Calculated properties

Within DFT-r2SCAN, Mg2SnZnO4 in #10 (under 16 GPa) is found to have a calculated Eg of 0.26 eV.
Ir2Co5 in #166 (under biaxial strain of +0.75% in the (0001) plane) was studied in DFT-r2SCAN, where its calculated Eg equals 0.00 eV.
KUCuS3 in #63 was studied in AM05, where its calculated Eg equals 0.00 eV.
Within HSE03, Ba2Au2Zn in #12 (under biaxial strain of -1.6% in the (001) plane) is found to have a calculated Eg of 0.00 eV.
Within DFT-HSE06, TaHf7N4 in #156 is found to have a calculated Eg of 0.00 eV.
Within DFT-PBEsol, Sr2SnO4 in #138 (+1% strain along the [001] axis, no transverse cell relaxation) is found to have a calculated Eg of 2.81 eV. Experimentally, unstrained Sr2SnO4 (Cmce) has an optical gap of 4.6 eV (roughly, at an unstated temperature, by optical absorption).
Within HSE06+D3, GeH2ClI in #33 (under 6 GPa) is found to have a calculated Eg of 4.21 eV.
Hf2Ir2Zn in P4/mbm was studied in AM05, where its calculated Eg equals 0.00 eV.
Within DFT-r2SCAN, K2Na2PoTe in #129 is found to have a calculated Eg of 2.05 eV.
Ga5AlP2Sb4 in #5 (under biaxial strain of -1.6% in the (001) plane) was studied in DFT-HSE06, where its calculated Eg equals 1.28 eV.
ordered Mg0.5Cd0.25Zn0.25O in #6 ([100] axis strained uniaxially by +1.6%) was studied in DFT-r2SCAN, where its calculated Eg equals 1.92 eV.
SrIrNi in #74 ([100] axis strained uniaxially by -0.8%) was studied in DFT-HSE06, where its calculated Eg equals 0.00 eV.
tetragonal TiRh (under biaxial strain of -1% in the (001) plane) was studied in DFT-HSE06, where its calculated Eg equals 0.00 eV. Measurements on unstrained TiRh (phase not stated) find a band gap of 0 eV (a metal, no gap).
CrPd3Au in #15 (alternating spin-up and spin-down (001) planes) was studied in r2SCAN-L, where its calculated Eg equals 0.00 eV.
Within sX-LDA, C4H6I2N2Zn in #63 is found to have a calculated Eg of 4.63 eV.
Within BEEF-vdW, Ti2RuGe2 in #127 is found to have a calculated Eg of 0.00 eV.
Within RS-DDH, C20H12F2N4O4 in #15 (under biaxial strain of +1.5% in the (100) plane) is found to have a calculated Eg of 3.70 eV.
Within PBE0, Rb2SrCaAsP in Pm is found to have a calculated Eg of 2.46 eV.
Pb4ZnS2Se3 in #166 was studied in optB88-vdW, where its calculated Eg equals 0.37 eV.
Within DFT-PBEsol, GdAsSO2 in #8 is found to have a calculated Eg of 0.00 eV.
Sn2GeS6 in #148 was studied in DFT-HSE06, where its calculated Eg equals 2.04 eV.
Within HSEsol, La2AsN in #123 (remark: doubtful: the gap is so narrow that the bands may be crossed or inverted) is found to have a calculated Eg of 0.09 eV.
SiTe in #8 was studied in MN15, where its calculated Eg equals 1.98 eV. When SiTe (amorphous) is measured, the optical gap is 1.24 eV (mobility edge to mobility edge transition, pump-probe reflectivity).
MnSnGe in #107 (↑↓↑↓ spin order) was studied in DFT-r2SCAN, where its calculated Eg equals 0.00 eV.